Computed values

## GaSF [Pnnm, #58], 2D sheet, 3 layers
HSE06+D3 results
calculated band-gap energy: 4.85 eV

## skippenite (Bi2Se2Te) [R-3m, #166], O(Se) center, 1 in 14
DSH results
calculated largest energy gap near the Fermi level: 1.278 eV
calculated occupied-unoccupied gap: 1.278 eV
lab value: undoped Bi2Se2Te (alloy, R-3m): band gap = 0.25 eV (ARPES at 10-80 K)